First-principles data

crystal & space group & case & method & remark & result & experiment \\
\hline
GaInO3 & R-3 & - & LDA & - & calculated energy gap 1.7 eV & GaInO3 (β-Ga2O3 type, C2/m): band gap 3.3 eV (approximate) \\
CrSi2-type TaGe$_{2}$ & - & - & PBE & doubtful: it includes the strain energy of another functional's geometry & formation enthalpy -0.2 eV per atom & - \\
MgZnO$_{2}$(11-20) & R3m, #160 & 8.1 Å slab & PBE & - & electron affinity (EA) 3.6 eV & - \\
Bi$_{2}$O$_{2}$Se(101) & I4/mmm, #139 & 11.2 Å slab & LDA & doubtful: it includes the strain energy of another functional's geometry & surface formation energy 0.6 J m-2 & - \\
C15 ZrMo$_{2}$ & Fd-3m, #227 & zirconium-site tungsten, site fraction 1/8 & r2SCAN & doubtful: it includes the strain energy of another functional's geometry & energy of substitution 1.8 eV & - \\
Li$_{5}$Al$_{4}$(10-10) & P-3m1, #164 & 11.5 Å slab & PBEsol & - & density of states within about 0.2 eV of the Fermi energy 0.294 states/eV per atom & - \\
HgIn$_{2}$Se$_{4}$ & C2, #5 & - & r2SCAN & - & calculated energy gap 1.0 eV & HgIn2Se4 (I-4): band gap 1.58 eV (experimental column of Table 2) \\
InGa4P4Sb & Cm & - & PBE & - & lattice parameter a 7.028 Å; cell parameter along the b axis 4.058 Å; lattice parameter c 16.77 Å & - \\
MoPt$_{2}$Si$_{3}$ & Pmc2$_{1}$, #26 & - & r²SCAN+rVV10 & - & density of states within about 0.4 eV of the Fermi energy 0.203 states/eV per atom & - \\
Sc$_{3}$In$_{2}$N$_{5}$ & R-3m, #166 & neutral vacant scandium site (site 2 of 2), supercell size: 30 atoms & PBEsol & - & calculated widest DOS gap near the Fermi level E$_{F}$ 1.737 eV; calculated energy gap between occupied and unoccupied states 0.000 eV & - \\
Li3Bi & P63/mmc & (0001) surface, 16.9 Å film & SCAN & - & electron affinity (EA) 2.2 eV & - \\
dhcp Co(0001) & - & 6.0 Å slab & LDA & - & workfunction 5.4 eV & Co (hcp, P63/mmc): work function 5.1 eV ((0001) face, 300 K, photoemission) \\